Computed values

Within DFT-PBEsol, Mo5Pd intermetallic [Cmmm, #65] is found to have a volume of 15.2 Å³/atom.

Within DFT-HSE06, Mg1 S1 Te4 Zn4 [I-4m2, #119] (+4.5% uniaxial strain along [110]) is found to have a calculated direct band gap of 2.102 eV, an energy difference ΔE with respect to the unstrained lattice of 7.187 meV/atom and a uniaxial stress (+ tensile, − compressive) of 1.991 GPa.

Ru3IrNiAl5 intermetallic [P4mm, #99] was studied in SevenNet-l3i5 (machine-learned potential), where its C44 equals 47.88 GPa, its νH equals 0.365, its longitudinal wave velocity of the polycrystalline aggregate equals 5.737 km s⁻¹, its polycrystalline transverse sound velocity equals 2.649 km s⁻¹ and its θD^el equals 373.6 K.

Fe4Cd3Ge (iron cadmium germanide) [P4/mmm, #123] (on the lattice of Fe4Al3Ge) was studied in DFT-PBEsol, where its C13 equals 326.3 GPa, its C33 equals 389.2 GPa, its C44 equals 210.3 GPa, its largest atomic spin magnetic moment equals 1.805 μB and its νH equals 0.370.

RuIr2Co intermetallic [Pmmm, #47] (spins parallel) was studied in DFT (LDA) (remark: doubtful), where its total magnetic moment per atom equals 0.25 μB per atom.

Measurements on C14H12O8S4 (P-1) find a volume of 11.43 Å³/atom (100 K, diffraction). C14H12O8S4 [P-1, #2] was studied in r²SCAN+D3(BJ), where its volume equals 11.0 Å³/atom.

Ga6PAs5 [C2] (+3% uniaxial strain along [100]) was studied in DFT-PBEsol, where its electron effective mass equals 0.03 m_e.

Within RPA@r²SCAN, KIrTe2 (potassium iridium telluride) [P-3m1, #164] is found to have an E_f of -0.63 eV atom⁻¹.

Tm4Fe4Ge7 (thulium iron germanide) [Fmm2, #42] was studied in DFT-PBE, where its E_f equals -0.54 eV atom⁻¹.

Within r²SCAN+D3(BJ), C8H16N2O8S2 [P-1, #2] (at 2 GPa) is found to have a calculated direct band gap of 3.527 eV.

ordered Si0.5Ge0.5 [P3m1, #156] was studied in DFT-r2SCAN, where its directionally averaged hole effective mass (harmonic mean) equals 0.178 m_e.

V2NbCo3 intermetallic [P4/mmm, #123] was studied in DFT-HSE06 (remark: doubtful: it relaxed to a cell whose proportions differ from the given one's by over 8%), where its total magnetic moment per atom equals 1.02 μB per atom.

RbCdInCl6 [P312] was studied in DFT-r2SCAN, where its B0 equals 17 GPa.

Within DFT-r2SCAN, ordered GaSb0.25As0.75 [P63mc, #186] (on the lattice of Ga4SbP3) is found to have a C33 of 196.1 GPa, a C44 of 35.94 GPa, a νH of 0.300, a longitudinal wave velocity of the polycrystalline aggregate of 5.202 km s⁻¹, a polycrystalline transverse sound velocity of 2.780 km s⁻¹ and a θD^el of 329.0 K.

Within MGGAC, CaAg2SnS4 (calcium silver tin sulfide) [I222, #23] is found to have a calculated bandgap of 1.21 eV.

Within DFT-HSE06, Ag1 Cu1 Hf1 Hg1 S4 [I-4, #82] is found to have a calculated direct band gap of 1.865 eV.